Simulation summary

Q: What does PET-OMat-S (machine-learned potential) give for WMoCo$_{6}$ (space group P$\bar{6}$m2)?
A: The elastic constant C44 is 115.6 GPa.

Q: What does mBJ give for ZnGeO$_{3}$ (zinc metagermanate) (space group C2/c)?
A: The calculated band gap is 4.04 eV.

Task: estimate the GFN1-xTB (tight binding) result for 15R-silicon carbide (+1.5% equibiaxial strain in (0001)).
Answer: hole mass (harmonic mean over directions) 0.878 m_e, energy relative to the unstrained cell 7.546 meV/atom and mean in-plane stress, positive in tension 6.986 GPa
Experimentally, unstrained SiC (α, P63mc) has a hole mass of 1 m_e (weighted average).

Q: What does DFT-r2SCAN give for SnSi$_{2}$ (space group P3m1)?
A: The volume is 24.8 Å³/atom.

Q: What does DFT-PBE give for an isolated sheet of SnSb$_{2}$Te$_{4}$ (+1.6% equibiaxial in-plane strain) (remark: without LO-TO splitting)?
A: The highest zone-center phonon frequency is 156 cm-1.

Task: estimate the GFN1-xTB (tight binding) result for SnGeC12 (space group R3m).
Answer: lowest optical phonon at the zone centre (negative if imaginary) 74.46 cm⁻¹

Q: What does DFT-PBEsol give for InP (indium phosphide) (uniaxial strain ∥ [111]: -1%) (remark: without LO-TO splitting)?
A: The highest zone-center phonon frequency is 299 cm-1.
As measured, unstrained InP (zinc blende (B3), F-43m) has a highest zone-centre phonon of 306.9 cm⁻¹ (confocal micro-Raman).

Task: estimate the HSE06@PBE result for SnGeSi$_{4}$O$_{12}$ (space group C2) (+2% (001) biaxial strain, out-of-plane dimension fixed).
Answer: calculated smallest direct gap 5.505 eV

Q: What does DFT-PBE give for Sc$_{2}$YN$_{3}$ (space group P$\bar{3}$m1)?
A: The density of states within about 0.4 eV of the Fermi level is 0.036 states/eV per atom.

Task: estimate the DFT-PBEsol result for rutile GeO2 (space group P42/mnm).
Answer: calculated smallest direct gap 1.437 eV
Measurements on it find a band gap of 4.68 eV (rutile).

Q: What does mBJ give for Cd3In2SnO8 (space group Cm)?
A: The hole mass (harmonic mean over directions) is 4.934 m_e.

Q: What does MACE-MPA-0 (machine-learned potential) give for In$_{4}$PAs$_{2}$Sb (space group Pm) (uniaxial strain ∥ [010]: -2%)?
A: The energy relative to the unstrained cell is 2.109 meV/atom and the uniaxial stress, positive in tension is -1.119 GPa.

Q: What does PET-OMAD-S (machine-learned potential) give for SiGe (space group Pmma)?
A: The volume is 21.2 Å³/atom.

Q: What does SevenNet-l3i5 (machine-learned potential) give for KLiTa$_{2}$O$_{6}$ (space group Cmmm)?
A: The bulk modulus is 136 GPa.

Q: What does HSE06@PBE give for GeSi$_{2}$O$_{6}$ (space group C222) (+1% equibiaxial strain in (100))?
A: The calculated band gap is 6.25 eV.

Q: What does DFT (LDA) give for WMoV$_{2}$O$_{8}$ (space group Cmmm)?
A: The calculated band gap is 0.00 eV.

Q: What does PBE+U give for Ni$_{3}$AuO$_{4}$ (space group P4$_{2}$mc)?
A: The lattice constant a is 5.672 Å and the lattice constant c is 5.699 Å.

Q: What does DFT-PBEsol give for NbMo (space group Pm$\bar{3}$m)?
A: The volume is 16.3 Å³/atom.

Q: What does DFT-PBE give for diamond cubic Si (space group Fd-3m)?
A: The static dielectric constant is 13.0.
In the lab, Si (Fd-3m) shows a static permittivity of 11.9 (bulk).

Q: What does DFT-PBE give for WMo$_{3}$SeTe$_{7}$ (space group P3m1) (uniaxial strain ∥ [11$\bar{2}$0]: -1.5%)?
A: The calculated smallest direct gap is 0.667 eV.

Task: estimate the DFT-PBE result for Hf$_{3}$TiN$_{4}$ (space group C2/m) (+0.75% equibiaxial strain in (010)).
Answer: volume 11.4 Å³/atom

Task: estimate the DFT-PBEsol result for Cd4HgS5 (space group Imm2) (+1% biaxial strain in the (001) plane).
Answer: lowest optical phonon at the zone centre (negative if imaginary) 29.43 cm⁻¹

Task: estimate the PET-MAD-S 1.6 (machine-learned potential) result for Cs$_{2}$SBrF$_{6}$ (space group Fm$\bar{3}$m).
Answer: volume 21.9 Å³/atom

Task: estimate the PBEsol0 result for trigonal Cd3SSeTe (space group P3m1) (-1.5% biaxial strain in the (0001) plane).
Answer: calculated smallest direct gap 1.089 eV

Task: estimate the rSCAN result for Ca$_{2}$InVO$_{6}$ (space group P4/mmm) (remark: doubtful: it includes the strain energy of another functional's geometry).
Answer: formation energy -2.51 eV/atom

Task: estimate the DFT-PBEsol result for sigma-nickel pyrophosphate (-2% equibiaxial strain in (001)) (remark: not the ground state).
Answer: net magnetic moment 0.36 μB/atom

Q: What does DFT-r2SCAN give for ZrMn$_{4}$Al$_{8}$ (space group I4/mmm)?
A: The density of states within about 0.4 eV of the Fermi level is 0.566 states/eV per atom.

Q: What does DFT-r2SCAN give for In$_{3}$GaP$_{4}$ (space group Cm) (uniaxial strain ∥ [001]: +0.5%)?
A: The lattice constant a is 15.19 Å, the lattice constant b is 4.076 Å, the lattice constant c is 7.115 Å, the density is 4.585 g/cm³, the mean distance to the nearest neighbour is 2.464 Å and the shortest distance from In to its first shell of neighbours is 2.514 Å.

Task: estimate the DFT (LDA) result for MoGa4 (space group Immm) (at 2 GPa) (remark: doubtful).
Answer: density of states within about 0.2 eV of the Fermi level 0.251 states/eV per atom

Task: estimate the DFT-PBEsol result for AlBN2 (space group P-4m2) (+1% biaxial strain in the (110) plane).
Answer: lattice constant a 2.796 Å, lattice constant c 4.167 Å, density 3.354 g/cm³, mean distance to the nearest neighbour 1.698 Å, shortest distance from B to its first shell of neighbours 1.648 Å and longest distance from B to its first shell of neighbours 1.648 Å

Task: estimate the DFT-PBE result for InAlO$_{3}$ (space group R3) (remark: doubtful).
Answer: hole mass (harmonic mean over directions) 3.198 m_e

Task: estimate the HSE06@PBE result for SnGe3SSe3 (space group Pm).
Answer: calculated smallest direct gap 1.392 eV